- fluorite-type AuGa2: PET-OMAD-S (machine-learned potential) cell volume per atom 18.7 A^3/atom [measured: volume 18.57 Å³/atom (diffraction)]
- In6PAs5 [C222], +3% biaxial strain in the (100) plane: GFN1-xTB (tight binding) energy relative to the unstrained structure 7.131 meV per atom, mean in-plane normal stress in the tension-positive convention 1.356 GPa
- C4H8N3O4P [P1]: DFT-LDA computed direct band gap 3.429 eV
- Ag5SbO4S [P4/nmm]: SevenNet-l3i5 (machine-learned potential) cell volume per atom 18.0 A^3/atom
- yttrium copper tin sulfide YCuSn2S4 [P2/m]: DFT (PBEsol) formation energy -0.80 eV per atom
- BaSrAu2S2F2 [P4mm]: DFT (PBEsol) cell volume per atom 19.2 A^3/atom
- KSbCl4 [C2/m]: PBEsol+D3 (remark: doubtful: it relaxed to a cell whose proportions differ from the given one's by over 8%) conduction-band effective mass 0.71 m_0
- intermetallic Pt16ZrBi [C2/m]: DFT (PBEsol) cell volume per atom 15.7 A^3/atom
- copper peroxide [Cmcm]: DFT-LDA formation energy -0.36 eV per atom
- intermetallic HfNi5 [Cmmm]: DFT (PBEsol) cell volume per atom 11.8 A^3/atom
- MgSiB4 [Pmmm]: TM average DOS within approximately ±0.4 eV of the Fermi level 0.169 states/eV per atom
- Zr4C2PSe [P-6m2]: BEEF-vdW cell volume per atom 16.2 A^3/atom
- Hg2Cd4S3Se3 [P3m1], -0.8% biaxial strain in the (0001) plane: GW (G0W0 from r²SCAN) computed direct band gap 0.798 eV
- AsSF [P21]: HISS computed energy gap 3.44 eV
- Fe6Ga2Al [C2/m]: r2SCAN meta-GGA cell volume per atom 12.5 A^3/atom
- zirconium nickel zinc germanide ZrNi4Zn2Ge [P4/mmm]: DFT (PBEsol) softest optical mode frequency at q = 0 (negative if unstable) 63.56 1/cm
- chalcopyrite CuInSe2 [I-42d], +1.8% shear strain between [001] and [100]: r2SCAN meta-GGA energy relative to the unstrained structure 0.815 meV per atom, shear stress 0.595 GPa
- lithium rhodate(IV) [Immm]: BLYP (remark: doubtful: it includes the strain energy of another functional's geometry) formation energy -1.54 eV per atom
- magnesium palladium phosphide Mg3Pd3P4 [P-43m]: DFT (PBEsol) cell volume per atom 18.6 A^3/atom
- C4H10N4O2 [P-1]: rVV10 (remark: doubtful: the cell isn't fully relaxed) conduction-band effective mass 1.10 m_0
- intermetallic Ta2Ir3Co3 [P-6m2]: PET-OMat-S (machine-learned potential) cell volume per atom 13.8 A^3/atom
- Ge4SSeTe2 [P4/mmm]: SevenNet-l3i5 (machine-learned potential) G_VRH 31.83 GPa, modulus of elasticity (Hill average) 79.56 GPa, C11 95.39 GPa, C12 53.30 GPa, C13 11.43 GPa, C33 134.1 GPa
- C9H4Cl3IO [P-1], at 3 GPa: HSE06+D3(BJ) conduction-band effective mass 1.80 m_0
- vanadium iron arsenide VFeAs2 [Pmc21], spins up-down-up-down: r2SCAN meta-GGA (remark: doubtful) energy relative to the FM-initialized state 22.85 meV per Fe atom